First-principles data

## MnFe2 in P-3m1, (10-10) biaxial strain, ε∥ = +1.5%, ε⊥ = 0
PBEsol results
magnetic moment: 1.8 μB per atom

## BaSrNiWO6 in F-43m, +0.8% uniaxial strain along [001]
PBEsol+U results
magnetic moment: 0.2 μB per atom

## CuAu-type NiPt
WC results
magnetic moment: 0.4 μB per atom
experiment: Ni0.5Pt0.5 (alloy, Fm-3m): saturation moment per atom 0.22 μB (average moment per atom)

## Fe3Sb in Pm-3m
PBEsol results
magnetic moment: 1.7 μB per atom

## Mn2CO4 in Fddd
r2SCAN results
magnetic moment: 0.0 μB per atom

## L21 Ni2MnGa, uniaxially strained by +0.75% along [111]
PBEsol results
magnetic moment: 1.0 μB per atom
experiment: unstrained Ni2MnGa (Fm-3m): saturation moment per atom 1.05 μB

## Mn2HgSn in Pmmm
PBEsol results
magnetic moment: 0.0 μB per atom

## GdCuZn in Imm2
PBE results
magnetic moment: 2.4 μB per atom

## YMoSe3 in P3m1, uniaxial strain ∥ [11-20]: +1.5%, transverse dimensions constant
LDA results
magnetic moment: 0.0 μB per atom

## CoAgCu in Imm2, at 3 GPa
PBEsol results
magnetic moment: 0.6 μB per atom

## siderite (FeCO3) in R-3c
LDA results
remark: not the ground state
magnetic moment: 0.0 μB per atom

## VSnS2Se2, two-dimensional crystal, in the TaSnS2Se2 lattice
PBE results
magnetic moment: 0.1 μB per atom

## AuCrS2 in R-3m
PBEsol results
magnetic moment: 0.0 μB per atom

## Mn3CoP4O16 in Pm
PBE+U results
magnetic moment: 0.0 μB per atom

## Mn2ZnTe3 in P-3m1, uniaxial strain ∥ [0001]: -1.5%, transverse dimensions constant
LDA results
magnetic moment: 1.2 μB per atom

## WCo3 in Pm-3m
PBE results
magnetic moment: 0.2 μB per atom